First-principles data

When ordered Ga0.125Al0.875N in Pmm2 is calculated with PET-MAD-S 1.6 (machine-learned potential), the atomic volume is 11 Å³ per atom. We ran r2SCAN on MoNbS3Se in P3m1 (under 3 GPa pressure) and found that its density of states within about 0.4 eV of the Fermi energy is 0.346 states/eV per atom. We ran PET-OMat-S (machine-learned potential) on InSb in Immm and found that its atomic volume is 28 Å³ per atom. Measurements on InSb (F-43m) find a volume of 33.98 Å³/atom (diffraction). We ran PBE on a two-dimensional crystal of ordered W0.5Mo0.5Te2 (uniaxial ε = +3% along the shortest lattice translation) (remark: doubtful: the k-points may have missed a band edge, or a crossing of bands) and found that its hole effective mass (harmonic mean over directions) is 0.525 m0. When ordered Ga0.75Al0.25N in Pm (-1.2% axial strain in the [010] direction) is calculated with PBEsol, the electron effective mass m* is 0.21 m0. When Ge2Sn9C in P3m1 is calculated with LAK, the density of states within about 0.4 eV of the Fermi energy is 0.233 states/eV per atom. We ran PBEsol on CdP2 in P43212 (on the lattice of ZnP2) and found that its average nearest-neighbour interatomic distance is 2.195 angstrom and its ⟨d_NN⟩ (Cd site, 4-fold coordination) is 2.421 angstrom. We ran rev-vdW-DF2 on Sn3SSe5 in P3m1 and found that its density ρ is 5.612 g cm⁻³, its average nearest-neighbour interatomic distance is 2.714 angstrom, its a-axis lattice constant is 3.834 angstrom, its lattice parameter c is 18.20 angstrom and its ⟨d_NN⟩ (Sn site, 6-fold coordination) is 2.720 angstrom. We ran TPSS on MoSiC2 in P3m1 and found that its density of states within about 0.2 eV of the Fermi energy is 0.427 states/eV per atom. When Cu2Ni2Co in R3m is calculated with PBE, the density of states within about 0.2 eV of the Fermi energy is 0.950 states/eV per atom, the near-E_F spin polarization is -52.75 % and the highest spin moment of any atom is 1.655 Bohr magnetons. We ran RPBE on VTiHfN3 in C2/c and found that its density of states within about 0.4 eV of the Fermi energy is 0.468 states/eV per atom, its near-E_F spin polarization is 13.39 % and its highest spin moment of any atom is 1.212 Bohr magnetons. We ran r2SCAN on FeMn2K3O6 in P-1 and found that its net magnetization is 0.0 μB per atom.